HSE06 gives ScAuAg (space group I4mm) (uniaxially strained by +2% along [110]) a density of states within about 0.2 eV of the Fermi energy of 0.286 states/eV per atom, an average v_F of 6.787 10⁵ m/s, a strain energy per atom of 4.362 meV atom⁻¹ and a uniaxial stress (tension positive) of 3.654 GPa.
LDA predicts that AgAl4Si (space group R-3m) has a density of states within about 0.2 eV of the Fermi energy of 0.287 states/eV per atom.
BEEF-vdW gives RuPt (space group Pmma) (on the lattice of RuRh) a density of states within about 0.2 eV of the Fermi energy of 1.543 states/eV per atom and an average v_F of 3.041 10⁵ m/s.
PBEsol gives Fe5Rh (space group C2/m) a density of states within about 0.2 eV of the Fermi energy of 0.880 states/eV per atom, a spin polarization P close to the Fermi level of 14.98 %, a Voigt–Reuss–Hill shear modulus of 89.63 GPa, an E_VRH of 232.6 GPa, a maximum site-projected spin moment of 2.599 Bohr magnetons and a Poisson's ratio from the Hill-averaged bulk and shear moduli of 0.298.
r2SCAN predicts that Sr2Cr3As2O2 (space group I-4m2) (-1% biaxial strain parallel to (001)) has a density of states within about 0.2 eV of the Fermi energy of 0.358 states/eV per atom, a spin polarization P close to the Fermi level of 23.39 %, a maximum site-projected spin moment of 3.305 Bohr magnetons, a strain energy per atom of 2.206 meV atom⁻¹ and a mean in-plane stress σ_∥ (positive = tensile) of -1.989 GPa. In the lab, unstrained Sr2Cr3As2O2 (I4/mmm) shows an ordered moment of 3.1 μB (for Cr, 4 K, neutron powder diffraction).
TM predicts that LuTaC2 (space group R-3m) has a density of states within about 0.2 eV of the Fermi energy of 0.158 states/eV per atom and an average v_F of 5.641 10⁵ m/s.
HSE06 predicts that L12 TaRh3 ([110], [001] shear strain component = +2.25%) has a density of states within about 0.2 eV of the Fermi energy of 0.336 states/eV per atom, an average v_F of 6.980 10⁵ m/s, a strain energy per atom of 4.808 meV atom⁻¹ and a shear stress component of 4.758 GPa.
r2SCAN gives Zr4CN (space group Cmmm) (+2% biaxial strain parallel to (010)) a density of states within about 0.2 eV of the Fermi energy of 0.540 states/eV per atom, a strain energy per atom of 14.47 meV atom⁻¹ and a mean in-plane stress σ_∥ (positive = tensile) of 6.754 GPa.